Simulation summary

| compound | symmetry | observed | method | mean atomic volume [Å^3/atom] |
|---|---|---|---|---|
| orthorhombic SnS | Pnma, No. 62 | volume 24.19 Å³/atom (diffraction) | rev-vdW-DF2 | 24.6 |
| Hf2Na2Sb2O | I4/mmm, No. 139 | - | DFT-r2SCAN | 22.6 |
| Mo2ReAlSi3B2 | Amm2 | - | DFT-r2SCAN | 11.8 |
| PdPrSb | P-6m2, No. 187 | - | DFT-r2SCAN | 25.1 |
| Ba2PCl | R-3m, No. 166 | volume 35.15 Å³/atom (diffraction) | DFT-r2SCAN | 35.6 |
| CuCaGe | P-6m2, No. 187 | CuCaGe (Pna21): volume 19.46 Å³/atom (diffraction) | DFT-r2SCAN | 19.9 |
| ScBa2F7 | Immm, No. 71 | - | DFT-r2SCAN | 14.7 |
| HfAsI | P3m1, No. 156 | - | r2SCAN+D4 | 29.2 |
| TiSb2O5 | Pbcn, No. 60 | - | DFT-r2SCAN | 14.4 |
| GaIrLi | P63/mmc, No. 194 | - | DFT-r2SCAN | 12.8 |
| Ga2Hg3Te5Br2 | Amm2, No. 38 | - | r2SCAN+rVV10 | 32.7 |
| BiAu2Cs | P4/nmm, No. 129 | - | r2SCAN+rVV10 | 34.1 |
| RbAu3Se2 | P-3m1 | volume 28.17 Å³/atom (diffraction) | r2SCAN+rVV10 | 27.9 |
| In3CdAu3La | Pmm2, No. 25 | - | DFT-r2SCAN | 23.7 |
| AlNaF4 | Cmc21, No. 36 | AlNaF4 (Cmcm): volume 11.84 Å³/atom (diffraction) | r2SCAN+rVV10 | 11.6 |
| Be2RhMn | Fm-3m, No. 225 | - | DFT-r2SCAN | 10.6 |
| Hg5Cl4 | C2/m, No. 12 | - | DFT-r2SCAN | 28.5 |
| InBiBa2O6 | Fm-3m, No. 225 | - | rev-vdW-DF2 | 15.4 |
| Ta2CdNaS4 | R-3m, No. 166 | - | DFT-r2SCAN | 19.1 |
| AcC6 | P6/mmm, No. 191 | - | DFT-r2SCAN | 11.9 |
| BaSr3Sb2O | I4mm | - | DFT-r2SCAN | 32.1 |
| VCdCs2Br6 | Fm-3m, No. 225 | - | r2SCAN+U+rVV10 | 31.6 |
| Ba3Ti3O12B2 | P31m, No. 157 | Ba3Ti3O12B2 (P-62m): volume 13.03 Å³/atom (diffraction) | DFT-r2SCAN | 12.9 |
| Cs2S2O7 | Cm | - | DFT-r2SCAN | 22.2 |
| Ag2BaS2 | P-3m1, No. 164 | volume 23.97 Å³/atom (diffraction) | DFT-r2SCAN | 24.1 |
| anti-Ruddlesden–Popper Ba4As2O | I4/mmm, No. 139 | - | r2SCAN+rVV10 | 32.5 |
| ZrTiRh | I4mm | - | r2SCAN+rVV10 | 17.1 |
| Mn2MgB4 | Immm, No. 71 | - | DFT-r2SCAN | 8.9 |
| Cd(HCO2)2 | Imm2, No. 44 | - | DFT-r2SCAN | 12.3 |
| Rb2TlH3S3 | Cm | - | DFT-HSE06 | 26.5 |
| ScAsS | P4/nmm | - | DFT-PBEsol | 17.6 |
| GaHCl2 | C2/c, No. 15 | volume 22.85 Å³/atom (143 K, diffraction) | r2SCAN+D4 | 22.3 |